BAl₂N₃ (P3m1) was studied in HSE06@PBE, where its computed VBM–CBM gap equals 4.34 eV.
Measurements on unstrained GaSe (R3m) find a band gap of 2.1 eV (Photoluminescence). Within PBEsol0, γ-gallium monoselenide (+1.5% biaxial strain in the (0001) plane) is found to have a computed VBM–CBM gap of 1.60 eV.
intermetallic PdPt₂Ni (Pmmm) (on the lattice of CoPt2Ni) was studied in DFT (PBEsol), where its computed VBM–CBM gap equals 0.00 eV.
Within DFT (PBEsol), CaF2-type nickel disilicide (at 8 GPa) is found to have a computed VBM–CBM gap of 0.00 eV.